Simulation summary

NaScSn2O6 (space group C2/m, #12) by MACE-MPA-0 (machine-learned potential) (remark: without LO-TO splitting) => highest phonon wavenumber at q = 0 (without LO–TO splitting) 709 cm^-1
MnFe2Co (space group R-3m, #166) by MACE-MPA-0 (machine-learned potential) (remark: without LO-TO splitting) => highest phonon wavenumber at q = 0 (without LO–TO splitting) 215 cm^-1
MgCd3Se2Te2 (space group P3m1, #156) by PBE (remark: without LO-TO splitting) => highest phonon wavenumber at q = 0 (without LO–TO splitting) 241 cm^-1
rutile GeO2 (space group P42/mnm, #136), at 9 GPa by PBEsol+D3(BJ) (remark: without LO-TO splitting) => highest phonon wavenumber at q = 0 (without LO–TO splitting) 898 cm^-1 [expt.: GeO2 (rutile, P42/mnm) at ambient pressure: highest zone-centre phonon = 870 cm⁻¹ (single crystal, nonpolarized backscattering Raman)]
In3GaSbP3 (space group R3m, #160), -1.5% biaxial strain in the (0001) plane, other dimensions held by r2SCAN (remark: without LO-TO splitting) => highest phonon wavenumber at q = 0 (without LO–TO splitting) 323 cm^-1
2H-Ag by LDA (remark: without LO-TO splitting) => highest phonon wavenumber at q = 0 (without LO–TO splitting) 188 cm^-1
lonsdaleite Ge, +2.4% biaxial strain in the (10-10) plane by r2SCAN (remark: without LO-TO splitting) => highest phonon wavenumber at q = 0 (without LO–TO splitting) 287 cm^-1 [expt.: unstrained Ge (4-layer polytype, P63/mmc): highest zone-centre phonon = 299 cm⁻¹ (powder, Raman)]
K2PtCl6-type Rb2TiCl6 by PBEsol (remark: without LO-TO splitting) => highest phonon wavenumber at q = 0 (without LO–TO splitting) 329 cm^-1
Cu2ZrSiO6 (space group R3, #146) by MACE-MPA-0 (machine-learned potential) (remark: without LO-TO splitting) => highest phonon wavenumber at q = 0 (without LO–TO splitting) 638 cm^-1
CuAl (space group Pm-3m) by PBE+SOC (remark: without LO-TO splitting) => highest phonon wavenumber at q = 0 (without LO–TO splitting) 239 cm^-1
Ta5NbN6 (space group Imm2) by PET-OMat-S (machine-learned potential) (remark: without LO-TO splitting) => highest phonon wavenumber at q = 0 (without LO–TO splitting) 672 cm^-1
Ir2NbVO8 (space group Pmmm, #47) by SevenNet-0 (machine-learned potential) (remark: without LO-TO splitting) => highest phonon wavenumber at q = 0 (without LO–TO splitting) 695 cm^-1
thiogallate-type CdAl2Se4, +2.4% biaxial strain in the (001) plane by PBEsol (remark: without LO-TO splitting) => highest phonon wavenumber at q = 0 (without LO–TO splitting) 367 cm^-1
Sn2NF (space group Pmn21, #31) by optB88-vdW (remark: doubtful; without LO-TO splitting) => highest phonon wavenumber at q = 0 (without LO–TO splitting) 498 cm^-1
Ga2TeSe (space group R3m), -0.75% biaxial strain in the (0001) plane by MACE-MPA-0+D3(BJ) (machine-learned potential) (remark: without LO-TO splitting) => highest phonon wavenumber at q = 0 (without LO–TO splitting) 267 cm^-1
LaScTa2O8 (space group Cm, #8) by PBEsol (remark: without LO-TO splitting) => highest phonon wavenumber at q = 0 (without LO–TO splitting) 893 cm^-1